First-principles data

rock-salt PbTe in Fm-3m by GGA-PBE -> Poisson's ratio (Hill average) 0.245, longitudinal speed of sound in a polycrystal 2.995 km/s, transverse speed of sound in a polycrystal 1.741 km/s, elastic Debye temperature 175.1 K; vs lab value: Poisson's ratio = 0.256 (isotropic average of measured elastic constants), longitudinal speed of sound = 2900 m/s (NaCl type), transverse speed of sound = 1600 m/s (NaCl type), Debye temperature = 127 K (NaCl type, 298 K, diffraction, X-ray Debye-Waller factors)